[DFT-r2SCAN] Heusler LuNi2Sn in No. 225: magnetic moment = 0.0 Bohr magnetons per atom
[r2SCANh] cubic perovskite LiBaH3: average volume per atom = 13 Å3/atom
[r2SCAN+rVV10] Sb5Te4 in No. 164: ΔHf = 0.0 eV/atom
[DFT-r2SCAN] LiBe2AlS4 in I-4: r2SCAN electronic dielectric constant = 4.54
[r2SCAN+rVV10] Rb2BeSnTe4 in C2/c: bulk modulus = 19 GPa
[DFT-r2SCAN] Ca3YO4 in No. 162: calculated energy band gap = 1.4 eV
[r2SCAN+rVV10] (PH2F2)(BF4) in No. 1: bulk modulus = 14 GPa
[r2SCAN+rVV10] Cs2Pd3PtSe6 in R-3m: m*e along the lightest axis = 0.49 mₑ, maximum directional electron effective mass = 1.57 mₑ, splitting between the lowest and next conduction bands at the conduction band minimum = 0.02 eV, minimum interband spacing to the next-higher band over near-edge electron states = 0.00 eV, energy separation between the CBM and the opposite-spin conduction band edge = 0.00 eV, hole effective mass in the lightest direction = 1.79 mₑ
[DFT-HSE06] TlMnBr3 in No. 62, wavelength: 193: HSE06 refractive index at 193 nm = 2.36, optical birefringence at a wavelength of 193 nm based on the HSE06 electronic structure = 0.085
[r2SCAN+rVV10] LiMg4Pd4GeSb3 in No. 160: polarization-dependent reflectance difference (633 nm) = 5 points, a* − b* = 70
[r2SCAN+rVV10] PtAuTe4 in No. 12: bulk modulus = 61 GPa
[r2SCAN+rVV10] Pb2PoTe in No. 227: ΔHf = -0.4 eV/atom
[DFT-r2SCAN] Zn4B6O12S in I-43m: average volume per atom = 10 Å3/atom; vs experimental value: volume 9.68 Å³/atom (220 K, diffraction)
[DFT-r2SCAN] Co2AlSi2 (11-20) in No. 164, spin-restricted: specific surface energy = 1.8 J m⁻²
[DFT (LDA)] Cu6GeAs in No. 225: density ρ = 9.15 g/cm^3, ΔE vs. competing phases = 31 meV/atom, DOS at EF = 0.31 per eV per atom
[perturbation theory (r2SCAN)] NaCuSb2 in Pna21, temperature: 900, bands: hse06, carriers: electrons, doping: 19: ε_inf specified in the AMSET settings = 17.8
[Boltzmann equation in r2SCAN, with Cd's mass set to 65.4] Mg2HgCdS4 in No. 121, temperature: 300, mass of: Cd, mass: 65.4: orientation-averaged phonon thermal conductivity at room temperature from the Boltzmann transport equation using r²SCAN and a modified mass for one element = 3.50 W/m-K, lattice thermal conductivity along the most conductive direction at room temperature (BTE, r2SCAN, atomic mass of one element changed) = 4.21 W/m-K, lowest directional κL at room temperature (r2SCAN, phonon BTE, mass of one element altered) = 2.09 W/m-K, κ_lat anisotropy ratio (max/min) at room temperature from the r2SCAN phonon BTE with mass substitution on a single element = 2.02, orientationally averaged lattice thermal conductivity κl at room temperature with monoisotopic elements and mass substitution on one species (Peierls–Boltzmann equation, r2SCAN) = 3.56 W/m-K, r²SCAN BTE mode-averaged phonon linewidth normalized by frequency at room temperature with mass substitution on one element = 2.26 %
[HSE06 with independent particles] TaON in Pca21, wavelength: 193: optical absorption coefficient at 193 nm (HSE06 bands) = 110.92 per μm, electronic dielectric constant ε∞ (HSE06, IPA) = 6.55, Vd (HSE06 bands) = 16.5
[DFT-r2SCAN] Nd2PdPtO5 in No. 10: ΔHf = -2.3 eV/atom
[DFT-HSE06] Ba3CaMg5Bi6 in No. 157: calculated smallest direct gap = 1.12 eV
[r2SCAN+rVV10] CoGeTe in No. 14: average volume per atom = 18 Å3/atom
[DFT-r2SCAN] Y2NS in No. 166: shear modulus = 84 GPa, modulus of elasticity in tension = 207 GPa
[DFT-r2SCAN] YSiS in No. 157: median-to-maximum ratio of the plasma frequencies along the three principal axes = 1, fraction of incident solar radiation absorbed by a flat surface = 67 %, light transmittance τv of a layer of thickness 10 nm under daylight illumination = 61 %, −ε1/ε2 at 633 nm = 0.00, spectral reflectance at 633 nm = 22 %, polarization-dependent reflectance difference (633 nm) = 3 points
[DFT-r2SCAN] LiZn3 in No. 194: density ρ = 6.12 g/cm^3, ΔE vs. competing phases = 8 meV/atom, energy of cohesion = 1.66 eV/atom, DOS at EF = 0.22 per eV per atom